formula; symmetry; case; theory; remark; result; experimental value
TiWMoHfO8; Pmmm; (100) biaxial strain, ε = +2%; DFT (PBE); doubtful: the average over energy may be far from the value at the Fermi level itself, and can even change the other way; density of states within about 0.4 eV of the Fermi level 0.487 states/eV per atom; -
BiSbSeTe2; -; sheet; MACE-MPA-0 (machine-learned potential); without LO-TO splitting; top optical phonon 188 cm⁻¹; -
ordered Pd2Ge0.5Si0.5; P-6m2; -; MACE-MPA-0 (machine-learned potential); without LO-TO splitting; top optical phonon 265 cm⁻¹; -
MgAgP; P-62m; -; DFT-LDA; without LO-TO splitting; top optical phonon 316 cm⁻¹; -
3R-CuInO2; -; external pressure of 1.5 GPa; AM05; -; volume 13.8 Å³ per atom; CuInO2 (R-3m) at ambient pressure: volume = 13.60 Å³/atom (diffraction)
MoTiN2; P-3m1; -; PET-OMat-S (machine-learned potential); -; "elastic constant C44 210.8 GPa; Poisson's ratio (Hill average) 0.246; longitudinal speed of sound in a polycrystal 8.676 km/s; transverse speed of sound in a polycrystal 5.033 km/s; elastic Debye temperature 774.0 K"; -
GaAl3As4; P-3m1; -2.4% biaxial strain in the (11-20) plane; DFT-LDA; -; calculated band gap 0.00 eV; unstrained Ga0.25Al0.75As (alloy, F-43m): band gap = 2.0 eV (300 K, indirect, Schottky barrier photoresponse)
ordered AlAs0.5Sb0.5; P3m1; uniaxially strained by +2% along [0001], zero transverse strain; DFT (r2SCAN); -; mean electron mass 0.11 electron masses; -
PbMg3F8; Pm-3m; -; DFT (PBE); -; "lowest optical phonon at the zone centre (negative if imaginary) -197.9 cm⁻¹; mean electronic relative permittivity 2.501; long-wavelength refractive index (mean over directions) 1.581; birefringence (extraordinary less ordinary index) 0.000"; -
RbCsGe2Cl6; P4/mmm; -; HSE06@PBE; -; calculated smallest direct gap 1.198 eV; -
Nb2SrSnO6; P4/mmm; -; PBE+rVV10L; doubtful: it includes the strain energy of another functional's geometry; energy of formation -2.47 eV per atom; -
TiPbCSn; P3m1; -; DFT (r2SCAN); -; volume 21.2 Å³ per atom; -
Hf2BaO5; C2/m; +0.75% strain applied along the [010] axis; HSE06@PBE; -; calculated smallest direct gap 5.606 eV; -
BiNi2Br; P-4m2; -; DFT (PBEsol); -; "density of states within about 0.2 eV of the Fermi level 0.560 states/eV per atom; mean Fermi velocity 1.609 10⁵ m/s"; -
MnOsSn; P63/mmc; -; SevenNet-0 (machine-learned potential); -; volume 16.8 Å³ per atom; -
ordered Sn0.125Si0.875; P3m1; with the lattice vectors of GeSi7; DFT (PBE); -; calculated band gap 0.00 eV; -
rhombohedral BiAgSe2; -; uniaxially strained by +3% along [0001], zero transverse strain; HSE06@PBE; -; calculated smallest direct gap 1.389 eV; -
AgLaSb2; P4/nmm; -; SevenNet-l3i5 (machine-learned potential); -; volume 26.9 Å³ per atom; -
AlGaO3; R3c; (0001) biaxial strain, ε = -2%; PET-OMat-S (machine-learned potential); -; volume 9.1 Å³ per atom; -
SnTiBa2O6; P4/mmm; (001) biaxial strain, ε = -3%; PET-OMAD-S (machine-learned potential); -; "energy relative to the unstrained cell 26.25 meV/atom; mean in-plane stress, positive in tension -11.24 GPa"; -
Li2AsCl; P-6m2; external pressure of 8 GPa; DFT (r2SCAN); -; volume 15.7 Å³ per atom; -
PtZrS4; -; two-dimensional (2D) nanosheet, +0.8% uniaxial strain along the shortest lattice vector; DFT (PBE); -; calculated band gap 0.84 eV; -
InAl3Cd2Se8; C2; -; DFT (PBEsol); -; calculated smallest direct gap 1.647 eV; -
Ga2In2SSe3; P3m1; +2% biaxial strain parallel to (0001), zero out-of-plane strain; PBE+D3(BJ); -; "energy relative to the unstrained cell 6.013 meV/atom; mean in-plane stress, positive in tension 1.768 GPa"; -
MoAsI; Pnma; (001) biaxial strain, ε = -0.5%; PBE+D3(BJ); -; volume 22.0 Å³ per atom; -
CaTiCl5; C2/c; -; DFT (PBEsol); -; "lattice constant a 10.92 Å; lattice constant b 7.781 Å; lattice constant c 9.252 Å; density 2.452 g/cm³; mean distance to the nearest neighbour 2.427 Å; β of the conventional cell 114.0 °"; -
MoW3S3Se5; P3m1; (0001) biaxial strain, ε = -2.4%; GFN1-xTB (tight binding); -; mean electron mass 0.82 electron masses; -
VMgAsO6; Cm; +0.75% strain applied along the [001] axis; DFT (r2SCAN); -; "longest distance from As to its first shell of neighbours 1.865 Å; mean transverse strain -0.312 %"; -
MoSSe; P-6m2; -1% strain applied along the [11-20] axis; DFT-LDA; -; "hole mass (harmonic mean over directions) 0.836 m_e; energy relative to the unstrained cell 1.239 meV/atom; uniaxial stress, positive in tension -2.134 GPa"; -
V2ZrN3; I4/mmm; -; MACE-MPA-0 (machine-learned potential); -; energy of formation -1.23 eV per atom; -
PbSi4CGe4; Imm2; -; DFT (r2SCAN); -; density of states within about 0.2 eV of the Fermi level 0.131 states/eV per atom; -
ReO3; P6322; -; DFT-LDA; -; "density of states within about 0.4 eV of the Fermi level 0.267 states/eV per atom; energy relative to the Pm-3m structure 61.49 meV/atom"; -